Mn2ScSb2 [P-3m1, trigonal], -1.2% biaxial strain in the (0001) plane
functional: AM05
net moment: 0.00 μB/atom

Ba2RuSnO6 [P4/mmm]
functional: DFT (r2SCAN)
net moment: 0.21 μB/atom

Mn3ZnTe4 [P-3m1, trigonal]
functional: DFT-PBE
net moment: 1.52 μB/atom

LFP [Fdd2, orthorhombic]
functional: DFT (r2SCAN)
net moment: 0.57 μB/atom
measured: LiFePO4 (orthorhombic olivine, Pnma): saturation moment per atom = 0.6286 μB (single crystal, in a saturating field, 5 K, pulsed-field magnetization)

Fe2SeTe [P-6m2]
functional: DFT-PBE
remark: doubtful
net moment: 1.21 μB/atom

Heusler GaMnCo2 [Fm-3m, cubic]
functional: DFT-PBE
net moment: 1.02 μB/atom
measured: saturation moment per atom = 1.018 μB (single crystal, 5 K, SQUID magnetometry)

Sn4Fe3Ru [R3, rhombohedral]
functional: DFT-PBEsol
net moment: 0.57 μB/atom

CrNbN2 [P4/mmm, tetragonal], -3% uniaxial strain along [100]
functional: DFT-PBEsol
net moment: 0.57 μB/atom

FeSeO4 [Cmcm]
functional: DFT (r2SCAN)
net moment: 0.00 μB/atom

Ni2AsP2O10 [P2_1/m, monoclinic]
functional: PBE+U
net moment: 0.00 μB/atom

Pb2CoZnO4 [P4/mmm]
functional: DFT-PBEsol
net moment: 0.25 μB/atom

MnB2VO6 [R-3, rhombohedral]
functional: DFT-PBEsol
net moment: 0.60 μB/atom

RuLaBa2O6 [R-3, rhombohedral], at 5 GPa
functional: WC
net moment: 0.30 μB/atom

NbMn2 [P63/mmc], spins ferromagnetic
functional: DFT-PBE
net moment: 0.18 μB/atom

PtNd2O4 [Cmmm, orthorhombic], on the lattice of Nd2NiO4
functional: hybrid DFT (HSE06)
net moment: 0.00 μB/atom

RuFe [P4/nmm, tetragonal], +3% biaxial strain in the (001) plane
functional: DFT-PBEsol
net moment: 1.13 μB/atom

MnCr2Sb3 [P-3m1, trigonal]
functional: DFT-PBEsol
net moment: 1.33 μB/atom

FeLiF4 [I4_1/amd, tetragonal], at 2.5 GPa
functional: DFT-PBEsol
remark: not the ground state
net moment: 0.83 μB/atom

Cu3Co3Fe2 [P-4m2, tetragonal]
functional: revTPSS
net moment: 1.34 μB/atom

Sn4AuCo [C2/m, monoclinic]
functional: DFT (LDA)
net moment: 0.07 μB/atom

AlFe2O4 spinel [Fd-3m, cubic], +3.6% shear strain between [001] and [110]
functional: PBE+U
net moment: 1.29 μB/atom

Zr2CrB2 [P4/mbm], +1% biaxial strain in the (001) plane
functional: DFT-PBE
remark: not the ground state
net moment: 0.19 μB/atom

Co2Ru [I4/mcm, tetragonal]
functional: DFT-PBEsol
net moment: 1.02 μB/atom

Fe3SbO7 [R3m, rhombohedral]
functional: DFT-PBE
net moment: 1.33 μB/atom